First-principles data

compound  space group  case  theory  remark  result  expt.
PbO2  #58  -  hybrid DFT (HSE06)  -  formation enthalpy -0.75 eV atom⁻¹  PbO2 (plattnerite, P42/mnm): formation enthalpy -277.4 kJ/mol (298.15 K)
Ta2Nb3HfC6  #156  -  hybrid DFT (HSE06)  -  calculated band gap E_g 0.00 eV  -
Sr2IrRuFe2Ge4  #21  -  DFT (PBEsol)  -  compression modulus 93 GPa  -
TaNi5  #189  -4.5% uniaxial strain along [0001], other dimensions held  optB86b-vdW  -  N(E) within ~0.2 eV of E_F 0.704 states/eV per atom; strain-induced change in total energy 31.17 meV/atom; σ_uniaxial (tensile > 0) -20.15 GPa  -
Fe6Co3Ni  #38  -  DFT (PBEsol)  doubtful: the cell and its end members may not have kept one structure  enthalpy of mixing ΔH_mix from the Fmmm end members Fe3Co2 and Fe3Ni2 25.47 meV/atom  -
Fr2Li3I5  C2/m  -  DFT (PBEsol)  -  hole eff. mass (directional harmonic avg.) 0.831 m_e  -
Al6Pb5  R-3c  -  hybrid DFT (HSE06)  -  formation enthalpy 0.29 eV atom⁻¹  -
Ba2ScFeO6  #225  -  SevenNet-0 (machine-learned potential)  not the ground state  wavenumber of the lowest-lying optical phonon at the Brillouin zone centre (negative if imaginary) -141.6 cm^-1  -
Ba2IrH5  #107  -  DFT-LDA  doubtful: it includes the strain energy of another functional's geometry  formation enthalpy -0.67 eV atom⁻¹  -
Sn2HfSiO8  C2/m  -  PET-MAD-S 1.6 (machine-learned potential)  -  atomic volume 11.0 A^3/atom  -
Cu3Au-type TiIr3  -  +2% biaxial strain in the (111) plane  vdW-DF3-opt1  -  N(E) within ~0.2 eV of E_F 0.747 states/eV per atom; average electron speed at the Fermi level 4.617 10⁵ m/s; strain-induced change in total energy 23.31 meV/atom; average in-plane stress (tensile positive) 12.59 GPa  -
K4SnPbSe2Te2  #6  -  DFT (PBEsol)  -  hole eff. mass (directional harmonic avg.) 0.506 m_e; Hill-averaged shear modulus G_H 6.38 GPa; VRH-averaged elastic modulus E 16.67 GPa; highest zone-center phonon frequency of the computed cell 214.0 cm^-1; enthalpy of mixing ΔH_mix from the P21/m end members K2PbSeTe and K2SnSeTe 0.174 meV/atom; Poisson's ratio from the Hill-averaged bulk and shear moduli 0.306  -
PdGeS4  P2/m  -  optPBE-vdW  -  m_e* 0.38 m_e  -
Ca2MgSe3  #71  -  hybrid DFT (HSE06)  -  calculated minimum direct band gap 3.380 eV; median optical transition energy E_med 6.853 eV  -
Mg2TiO4  #12  on the lattice of Mg2ZrO4  hybrid DFT (HSE06)  -  calculated band gap E_g 4.09 eV  -
B1 SrO  -  +2.4% biaxial strain in the (110) plane, other dimensions held  hybrid DFT (HSE06)  -  calculated minimum direct band gap 4.893 eV  unstrained SrO (NaCl structure, Fm-3m): smallest direct gap 5.79 eV (2 K, at X)
ordered Rb0.5K0.5ZnSb  #164  -  DFT-LDA  without LO-TO splitting  highest phonon wavenumber at q = 0 (without LO–TO splitting) 218 cm^-1  -
ordered Ba0.25Sr0.75HN  #44  -  PET-MAD-S 1.6 (machine-learned potential)  -  atomic volume 15.9 A^3/atom  -
In4GaP2Sb3  R3m  +1.6% biaxial strain in the (0001) plane  DFT (PBEsol)  -  strain-induced change in total energy 4.858 meV/atom; average in-plane stress (tensile positive) 1.598 GPa  -
Zr3Sn  #194  -  DFT (r2SCAN)  -  atomic volume 22.3 A^3/atom  Zr3Sn (Pm-3n): volume 22.31 Å³/atom (diffraction)
BaAg2GeSSe3  #1  +2% uniaxial strain along [100], other dimensions held  DFT (PBEsol)  -  wavenumber of the lowest-lying optical phonon at the Brillouin zone centre (negative if imaginary) 30.80 cm^-1  -
Sr3AsP  P3m1  -  hybrid DFT (HSE06)  doubtful: it relaxed to a cell whose proportions differ from the given one's by over 8%  atomic volume 32.7 A^3/atom  -
Cd2SnPbGe2P2As2  P1  -1.6% biaxial strain in the (100) plane  r2SCAN-L  -  N(E) within ~0.2 eV of E_F 0.063 states/eV per atom  -
MgGa2GeN4  #121  -  DFT-LDA  -  m_e* 0.21 m_e  -